Simulation summary

Q: What does PBEsol give for akimotoite (MgSiO3) in R-3?
A: The ΔE_f is -2.82 eV/atom.
When it is measured, the formation enthalpy is -1486.6 kJ/mol (ilmenite, 298.15 K).

Task: estimate the vdW-DF-cx result for rutile GeO2.
Answer: ΔE_f -1.78 eV/atom
In the lab, it shows a formation enthalpy of -2.004 eV/atom (298.15 K).

Q: What does optB88-vdW give for Pd2Ga in Pnma?
A: The ΔE_f is -0.60 eV/atom.
In the lab, it shows a formation enthalpy of -193 kJ/mol (give or take 0.021, by high-temperature direct synthesis calorimetry).

Task: estimate the rev-vdW-DF2 result for tetragonal O2 Sr1 in I4/mmm.
Answer: ΔE_f -2.09 eV/atom
Experiment gives it a formation enthalpy of -153.6 kcal/mol (298 K).

Task: estimate the PBE result for CaSnSiO5 in C2/c.
Answer: ΔE_f -2.48 eV/atom

Task: estimate the optB88-vdW result for orthorhombic Mn1 O4 S1 in Cmcm.
Answer: ΔE_f -1.53 eV/atom
In experiments on Mn1 O4 S1 (Cmcm), the formation enthalpy is -1065.2 kJ/mol, or -1.84 eV/atom (orthorhombic).

Q: What does revPBE give for monoclinic Ge1 K4 P4 S12 in C2/c (remark: it relaxed far from the starting structure)?
A: The ΔE_f is -0.66 eV/atom.

Task: estimate the LAK result for alpha-PbAlO(BO3).
Answer: ΔE_f -2.54 eV/atom

Q: What does r2SCAN+D4 give for hexagonal C2 Si1 Ti3 in P63/mmc?
A: The ΔE_f is -0.95 eV/atom.

Task: estimate the r2SCAN+D4 result for L21 Ni2MnIn.
Answer: ΔE_f -0.21 eV/atom
In the lab, it shows a formation enthalpy of -97.99 kJ/mol (298 K, direct reaction calorimetry).

Q: What does LDA give for triclinic O7 Ti4 in P-1?
A: The ΔE_f is -3.35 eV/atom.
When O7 Ti4 (P-1) is measured, the formation enthalpy is -3404.5 kJ/mol, or -3.2078 eV/atom (single crystal, 298.15 K, 3rd law equilibria).

Q: What does HSEsol give for delta-NaAsSe2?
A: The ΔE_f is -0.60 eV/atom.

Task: estimate the HSE06, corrected for spin-orbit coupling result for alpha-Bi2O3 in P21/c.
Answer: ΔE_f -0.94 eV/atom
Experimentally, it has a formation enthalpy of -574 kJ/mol (monoclinic, 298 K).

Q: What does PBE+D3 give for ScPd in Pm-3m?
A: The ΔE_f is -0.91 eV/atom.
When it is measured, the formation enthalpy is -178.6 kJ/mol (powder, direct synthesis calorimetry).

Task: estimate the revPBE+D3 result for δ-MoN in P63mc.
Answer: ΔE_f -0.49 eV/atom
Experimentally, MoN (phase not stated) has a formation enthalpy of -0.369 eV/atom.

Q: What does r2SCAN give for rhombohedral Lu1 Na1 S2 in R-3m?
A: The ΔE_f is -2.11 eV/atom.

Task: estimate the PBEsol result for alpha-As2Te3 in C2/m.
Answer: ΔE_f -0.01 eV/atom
In the lab, it shows a formation enthalpy of -9 kcal/mol, or -0.078 eV/atom (298 K).

Task: estimate the revPBE+D3 result for Yb2CdS4 in Fd-3m.
Answer: ΔE_f -1.43 eV/atom

Q: What does MACE-MPA-0 (a learned potential that was trained on PBE), at its own relaxed structure and not DFT's give for tetragonal F4 Sn1 in I4/mmm?
A: The ΔE_f is -2.34 eV/atom.
Measurements on it find a formation enthalpy of -1188 kJ/mol (298.15 K).

Q: What does HSE06, corrected for spin-orbit coupling give for pyrite-type PtSb2 in Pa-3?
A: The ΔE_f is -0.60 eV/atom.
Experiment gives it a formation enthalpy of -161 kJ/mol (at 298 K, by direct synthesis calorimetry).

Q: What does revPBE+D3 give for hexagonal Bi2 Ge3 O9 in P63/m?
A: The ΔE_f is -1.47 eV/atom.

Task: estimate the LAK result for orthorhombic OsB2.
Answer: ΔE_f -0.21 eV/atom

Task: estimate the MACE-MPA-0 (a learned potential that was trained on PBE), at its own relaxed structure and not DFT's result for full-Heusler Cu2MnIn.
Answer: ΔE_f 0.07 eV/atom

Q: What does r2SCAN give for USi2 in I41/amd?
A: The ΔE_f is -0.42 eV/atom.
In experiments on it, the formation enthalpy is -131 kJ/mol, or -0.451 eV/atom (direct-reaction calorimetry).

Q: What does vdW-DF3-opt2 give for braunite (Mn7SiO12)?
A: The ΔE_f is -1.96 eV/atom.
Experiment gives Mn7SiO12 (I41/acd) a formation enthalpy of -4261 kJ/mol, or -2.208 eV/atom (braunite, powder, 298.15 K, phase equilibrium with third-law analysis).

Q: What does MS2 give for spinel MnV2O4?
A: The ΔE_f is -2.34 eV/atom.

Q: What does HSE06 give for orthorhombic I1 S1 Sc1 in Pmmn?
A: The ΔE_f is -1.85 eV/atom.

Q: What does HSE06 give for covellite CuS in P63/mmc?
A: The ΔE_f is -0.26 eV/atom.
As measured, CuS (P63/mmc) has a formation enthalpy of -50.6 kJ/mol (covellite, 298 K).

Q: What does r2SCAN+rVV10, corrected for spin-orbit coupling give for CdI2-type GeI2 in P-3m1?
A: The ΔE_f is -0.29 eV/atom.
In the lab, it shows a formation enthalpy of -92 kJ/mol (298 K).

Q: What does vdW-DF-cx give for Zn2PN3 in Cmc21?
A: The ΔE_f is -0.50 eV/atom.

Task: estimate the optB88-vdW result for rock-salt LaS in Fm-3m.
Answer: ΔE_f -2.31 eV/atom
Measurements on it find a formation enthalpy of -456 kJ/mol (298 K).

Task: estimate the RPBE result for wurtzite CdSe.
Answer: ΔE_f -0.63 eV/atom
When it is measured, the formation enthalpy is -32.6 kcal/mol (300 K).